Simulation summary

Calculations on hcp K (P63/mmc, #194) with PET-MAD-S 1.6 (machine-learned potential) yield an energy relative to bcc of 0.49 meV atom⁻¹. With PBEsol, we obtain for HfZrNbN3 (P3m1, #156) a DOS within ~0.2 eV of E_F of 0.344 states/eV per atom. Calculations on Gd2RuMnO6 (Fm-3m, #225) (same cell size and shape as La2RuMnO6) with PBE+U yield a maximum site-projected spin moment of 6.854 Bohr magnetons. With revPBE, we obtain for Nb3V3Ru2 (R3m) a DOS within ~0.2 eV of E_F of 0.664 states/eV per atom. Calculations on Ag2InGaO4 (P2/m, #10) with GW (G0W0@PBEsol) yield a calculated min. direct gap of 1.580 eV. With PBE, we obtain for CoSb6Te2 (P-62m, #189) (at 2 gigapascals) a density of states at the Fermi level of 0.636 states/eV per atom. With GFN1-xTB (tight binding), we obtain for GeSi2 (P-3m1, #164) (+2.4% strain along the [1-100] axis, no transverse cell relaxation) (remark: without LO-TO splitting) a highest-frequency Γ mode without LO–TO splitting of 415 cm-1. With revTPSS, we obtain for Co4HfZrSi4 (Cmmm, #65) (shear strain of +1.8% between the [010] and [100] directions) a DOS within ~0.2 eV of E_F of 0.469 states/eV per atom. Calculations on GeBi2Sb2Se7 (P3m1) with PBEsol yield a calculated E_gap of 0.15 eV. In the lab, unstrained V3Si (Pm-3n) shows a volume of 13.24 Å³/atom (diffraction). With PBE, we obtain for A15 V3Si (Pm-3n, #223) (-2% equibiaxial strain in (111)) an atomic volume of 12.8 Å3/atom. Calculations on Ti2PdZn (P4/mmm, #123) with SCAN yield a DOS within ~0.2 eV of E_F of 0.955 states/eV per atom and a Fermi velocity averaged over the Fermi surface of 2.971 10⁵ m/s. Calculations on a sheet of WMoS4 with HSE06@PBE yield a valence band maximum below the vacuum level of 6.00 eV. Calculations on Al3Fe (Pm-3m) (-3.6% biaxial strain in the (110) plane) with PBE (remark: doubtful) yield an atomic volume of 13.1 Å3/atom. Calculations on Mn3Ag2Zn5 (P4/mmm, #123) with MACE-MPA-0 (machine-learned potential) yield a Hill shear modulus of 40.13 GPa, a Young's modulus (Voigt–Reuss–Hill average) of 105.0 GPa, an elastic constant C11 of 153.4 GPa, an elastic constant C12 of 42.43 GPa, an elastic constant C13 of 80.39 GPa and an elastic constant C33 of 107.0 GPa. When In2O3 (R-3c) is measured, the bulk modulus is 176 GPa (powder, room-temperature X-ray diffraction in a diamond anvil cell). Calculations on corundum-type In2O3 (R-3c) with r2SCAN yield a K_0 of 176 GPa. Calculations on Sn3Si2Ge5 (R3m) (+0.8% uniaxial strain along [0001]) with MACE-MPA-0 (machine-learned potential) yield a strain energy per atom of 0.427 meV atom⁻¹ and a σ_uniaxial (tensile > 0) of 0.662 GPa.